First-principles data

Na2Se2O7 (C2/c); HSE06 hybrid DFT; calculated band gap 5.25 eV
In2FeMnO6 (P31m); r2SCAN+U (remark: the magnetic order is undecided); largest atomic moment 3.91 μB; magnetisation 0.03 T; lead of parallel spins over the best other order -92 meV per magnetic atom
HfSc7O4N4 (P4/mmm); GGA-PBEsol; bulk modulus 216 GPa
Nb4RuBa3LiO15 (Pmc21), (111) surface; r2SCAN meta-GGA; surface energy 1.01 J/m²
RuCu2O5 (P2/m); HSE06 hybrid DFT; volume 10.1 Å³ per atom
GaBN2 (P21); r2SCAN meta-GGA; energy of formation -0.97 eV per atom
FeMnF5 (C2/c); r2SCAN+U; energy above competing phases 30 meV/atom
GeBPO5 (C2/c); r2SCAN+rVV10; density 3.13 g/cm³; energy above competing phases 58 meV/atom; cohesive energy 5.71 eV/atom
Na2VCoH6 (Fm-3m), (100) surface; r2SCAN+rVV10; surface energy 0.84 J/m²
InPd3As3 (Pmn21); r2SCAN+rVV10; density 8.51 g/cm³; energy above competing phases 93 meV/atom; cohesive energy 3.95 eV/atom; states at Fermi level 0.39 per eV per atom
IrCuO2 (P-1); r2SCAN meta-GGA; largest atomic moment 0.60 μB; magnetisation 0.00 T; size of the spin polarisation at Fermi level 0.00 %
Ni2Sb2Te5 (P-3m1); r2SCAN+rVV10; energy above competing phases 42 meV/atom; states at Fermi level 0.31 per eV per atom
ReScAs3 (Pnma), without spin polarization; r2SCAN+rVV10; density 8.39 g/cm³; cohesive energy 4.76 eV/atom; states at Fermi level 0.295 per eV per atom
AlPO4 (P32); r2SCAN meta-GGA; bulk modulus 27 GPa [expt.: AlPO4 (berlinite, P3121): bulk modulus 29.3 GPa (single crystal, 298 K, adiabatic)]
GaMn3Y2 (R-3m), (10-11) surface; r2SCAN meta-GGA; surface energy 1.52 J/m²
NiFe2 (I4/mmm); GGA-PBEsol; bulk modulus 203 GPa [expt.: NiFe2 (alloy, Fm-3m): bulk modulus 101.6 GPa (298 K, adiabatic)]
Mn4Fe5 (I4/mmm); r2SCAN meta-GGA; largest atomic moment 3.74 μB; magnetisation 0.00 T; size of the spin polarisation at Fermi level 0.00 %; lead of parallel spins over the best other order -112 meV per magnetic atom
Cr2CaO4 (Pnma); r2SCAN+U; shear modulus 115 GPa; Young's modulus 288 GPa
La3ScAs4 (P63/mmc); r2SCAN+rVV10; volume 27.3 Å³ per atom
MoCa (Cmcm); r2SCAN meta-GGA; volume 29.1 Å³ per atom
Zr (Fmmm), without spin polarization; r2SCAN meta-GGA; energy of formation 0.11 eV per atom
ordered In0.6Ga0.4Sb (Cmc21); r2SCAN+rVV10; net moment 0.00 μB per atom
La2TiO5 (Cmc21), (310) surface; r2SCAN meta-GGA; surface energy 0.84 J/m²
Al2Ge (Cmcm), without spin polarization; r2SCAN meta-GGA; energy of formation 0.01 eV per atom